DFT results

We ran r2SCAN meta-GGA on ScTi2N2 (space group R-3m, No. 166) and found that its shear modulus of elasticity is 103 GPa and its E-modulus is 262 GPa.
When Ti16N17 (space group P-3m1, No. 164) is calculated with r²SCAN+rVV10, the heat of formation is -1.9 eV per atom.
We ran r2SCAN meta-GGA on KTiW2Si6N12 (space group P-62m, No. 189) and found that its shear modulus of elasticity is 60 GPa and its E-modulus is 153 GPa.
When the (101) surface plane of AgCuCdGeSe4 (space group I-4, No. 82) is calculated with r²SCAN+rVV10, the surface energy per unit area is 0.6 J/m2.
We ran a fit to the RPA's screening (on r²SCAN's bands) on chalcopyrite ZnGeP2 (space group I-42d) and found that its range-separation parameter of the model dielectric function is 1.25 Å⁻¹.
When the (1-10) surface plane of AlV(P2O7)2 (space group P-1, No. 2) is calculated with r²SCAN+rVV10, the E_vac − E_CBM (semilocal DFT) is 8.01 eV and the IE (semilocal DFT) is 9.65 eV.
When Ba3FeW2O12 (space group C2/c, No. 15) is calculated with r²SCAN+U, the atomic volume is 16 Å³/atom.
When the (0001) surface plane of Sc3ZrC2NHF (space group R3m, No. 160) is calculated with r2SCAN meta-GGA, the surface energy per unit area is 0.3 J/m2.
We ran r2SCAN meta-GGA on Zr8Ga3C6 (space group P2/m, No. 10) and found that its heat of formation is -0.9 eV per atom.
When Hf4Ti2TlPbB10 (space group P3m1, No. 156) is calculated with r2SCAN meta-GGA, the theoretical density is 10.42 g/cm^3, the energy above the convex hull of competing phases is 55 meV per atom, the cohesive energy is 6.52 eV per atom and the total DOS at the Fermi energy is 0.18 per eV per atom.
We ran r2SCAN meta-GGA on Cs2ZrTe3O12 (space group P4_332, No. 212) and found that its theoretical density is 5.56 g/cm^3, its energy above the convex hull of competing phases is 11 meV per atom and its cohesive energy is 4.44 eV per atom.
When TlNiTi2S6 (space group P-31m, No. 162) is calculated with r2SCAN meta-GGA (remark: the magnetic order is undecided), the site magnetic moment (max.) is 0.80 Bohr magnetons, the magnetization is 0.05 T, the magnitude of the spin polarization at the Fermi level is 100 % and the min(E_non-FM) − EFM is 1 meV per magnetic atom.
When Ta3Nb4N8 (space group P-6m2, No. 187) is calculated with r2SCAN meta-GGA, the shear modulus of elasticity is 209 GPa and the E-modulus is 519 GPa.
We ran r2SCAN meta-GGA on Ti2SiB2 (space group Cmmm, No. 65) and found that its atomic volume is 11 Å³/atom.
When Mg4InPTe4 (space group P2_1, No. 4) is calculated with a search for surface states (r²SCAN) (remark: may differ on a face or cut of like energy), the theoretical extension of empty surface states into the gap from the conduction band edge is 0.00 eV, the theoretical band gap narrowing due to occupied surface states is 0.15 eV and the theoretical total in-gap energy width of surface states is 0.15 eV.
We ran a learned potential, harmonic, on a structure that the potential relaxed and DFT didn't on LaNd2InO6 (space group P2_1/c, No. 14) and found that its lowest zone-center optical phonon frequency (MLIP, imaginary shown as negative) is 59 cm^-1, its ML-potential frequency of the top Gamma-point phonon excluding the LO shift is 613 cm^-1, its minimum phonon frequency over cell-doubling q-points with a machine-learned interatomic potential (negative values denote imaginary frequencies) is -36 cm^-1, its largest imaginary phonon frequency from a machine-learning potential (given as negative, 0 if none) is -36 cm^-1 and its maximum phonon frequency (machine-learning potential) is 625 cm^-1.
When the (110) surface plane of LiLa3SnTe3 (space group Pm-3m, No. 221) is calculated with r²SCAN+rVV10, the surface energy per unit area is 0.8 J/m2.
We ran r2SCAN meta-GGA on La2Y5Hf6N15 (space group Cm, No. 8) and found that its shear modulus of elasticity is 109 GPa and its E-modulus is 275 GPa.
When Ag8Cu7InAl16S32 (space group Cm, No. 8) is calculated with r²SCANh, the atomic volume is 20 Å³/atom.
We ran HSE06 hybrid DFT on Na4ZnWN4 (space group I222, No. 23) and found that its net magnetic moment μ is 0.0 μB/atom.
We ran r2SCAN meta-GGA on the (0001) surface plane of Ru5Os3PdPt (space group R3m, No. 160) and found that its r2SCAN molecular adsorption energy of H2 is -0.12 eV.
We ran r2SCAN meta-GGA on BeSiAsP (space group Cc, No. 9) and found that its net magnetic moment μ is 0.0 μB/atom.
We ran r2SCAN meta-GGA on the (0001) surface of TaVAuC (space group P-3m1) and found that its work function is 4.2 eV.
When rock-salt HfN (space group Fm-3m, No. 225) is calculated with r²SCAN+rVV10, the atomic volume is 12 Å³/atom. As measured, it has a volume of 11.53 Å³/atom (diffraction).